- hexagonal C2HfSi [P63mc, no. 186]: DFT (r2SCAN) low-frequency dielectric constant 16.8
- rhombohedral MgZnO2 (magnesium zinc oxide) [R-3m, no. 166]: DFT-PBEsol low-frequency dielectric constant 16.1
- trigonal Be2Cd2Se3Te [P3m1, no. 156]: DFT-PBEsol (remark: doubtful) low-frequency dielectric constant 9.8
- 2H-tungsten diselenide [P63/mmc, no. 194], (0001) in-plane biaxial strain of +1.6%: PBE+D3(BJ) low-frequency dielectric constant 13.4 [experiment: unstrained WSe2 (P63/mmc): static permittivity = 16 (in the basal plane)]
- Mg4Se3S [Pm-3m], +3.6% shear strain between [001] and [110]: DFT-PBE low-frequency dielectric constant 23.3
- cubic Mg3ZnSe4 (magnesium zinc selenide) [P-43m, no. 215]: DFT (r2SCAN) low-frequency dielectric constant 7.4
- half-Heusler PtSnTi [F-43m, no. 216]: DFT-PBE low-frequency dielectric constant 26.5
- rock-salt strontium telluride, (001) in-plane biaxial strain of +3%: DFT-PBE low-frequency dielectric constant 13.8
- rock-salt lithium fluoride: DFT-PBE low-frequency dielectric constant 10.5 [experiment: static permittivity = 9.2 (NaCl type)]
- matlockite (ClFPb) [P4/nmm, no. 129], (100) in-plane biaxial strain of -1%: DFT-PBEsol low-frequency dielectric constant 36.3
- tetragonal NaMgAs (sodium magnesium arsenide) [P4/nmm, no. 129], under uniaxial strain of -0.5% in the [100] direction: DFT (r2SCAN) low-frequency dielectric constant 15.6
- rhombohedral lithium hexafluorophosphate (LiPF6) [R-3, no. 148], (0001) in-plane biaxial strain of +3%: DFT-PBE low-frequency dielectric constant 7.2
- ZrSiC2 [R3m]: DFT (r2SCAN) low-frequency dielectric constant 18.3
- rhombohedral RbLaS2 (rubidium lanthanum sulfide) [R-3m, no. 166], (10-10) in-plane biaxial strain of +2.4%: DFT (r2SCAN) low-frequency dielectric constant 12.7
- tetragonal MgCdTe2 (magnesium cadmium telluride) [I-42d, no. 122]: DFT-PBE low-frequency dielectric constant 9.8
- trigonal InAlN2 (indium aluminum nitride) [P3m1, no. 156], under uniaxial strain of +1.5% in the [1-100] direction: DFT-PBEsol (remark: doubtful) low-frequency dielectric constant 11.1
- 2H-copper gallium oxide, (0001) in-plane biaxial strain of +1%: DFT (r2SCAN) low-frequency dielectric constant 9.9
- elpasolite Cs2LiYCl6 [Fm-3m], at 3 GPa: DFT (LDA) low-frequency dielectric constant 7.5
- B1 cesium chloride: DFT-PBEsol low-frequency dielectric constant 6.0 [experiment: CsCl (phase not stated): static permittivity = 7.2 (single crystal, low frequency)]
- tetragonal stannous fluoride (SnF2) [P41212, no. 92], (110) in-plane biaxial strain of +1%: DFT-PBE low-frequency dielectric constant 13.6
- MgO [F-43m]: DFT-PBEsol low-frequency dielectric constant 5.9 [experiment: MgO (phase not stated): static permittivity = 10 (single crystal, 77 K)]
- trigonal CsNaI2 (cesium sodium iodide) [P-3m1, no. 164]: DFT-PBE low-frequency dielectric constant 7.5
- rhombohedral KYS2 (potassium yttrium sulfide) [R-3m, no. 166], (0001) in-plane biaxial strain of -3%: DFT-PBE low-frequency dielectric constant 11.7
- anatase (titanium dioxide), initial symmetry C2/c: DFT-PBEsol low-frequency dielectric constant 48.5 [experiment: static permittivity = 31 (anatase)]
- cubic INa3O [Pm-3m, no. 221], (001) in-plane biaxial strain of -2.4%: DFT-PBE low-frequency dielectric constant 8.0
- t-zirconia: DFT-PBE low-frequency dielectric constant 92.0 [experiment: static permittivity = 26 (tetragonal, ceramic, 298 K, at 100 kHz)]
- rhombohedral Al2SeTe [R3m, no. 160]: PBE+D3(BJ) (remark: doubtful) low-frequency dielectric constant 9.5
- 6H-ZnS [P63mc]: r²SCAN+D3(BJ) low-frequency dielectric constant 8.3 [experiment: ZnS (sphalerite, F-43m): static permittivity = 8.3 (at 10^12 Hz)]
- willemite-II Si3N4 [I-43d]: DFT-PBEsol low-frequency dielectric constant 9.5 [experiment: Si3N4 (amorphous): static permittivity = 7.5]
- cubic barium zirconate, initial symmetry R3m: DFT-PBE low-frequency dielectric constant 66.8 [experiment: static permittivity = 40 (cubic perovskite, ceramic, 10 K, dielectric spectroscopy)]
- tetragonal barium triselenide (BaSe3) [P-421m, no. 113], +3% strain along [100], no Poisson relaxation: DFT-PBEsol (remark: doubtful) low-frequency dielectric constant 17.1
- B3NP2 [P3m1]: DFT-PBEsol (remark: doubtful) low-frequency dielectric constant 10.3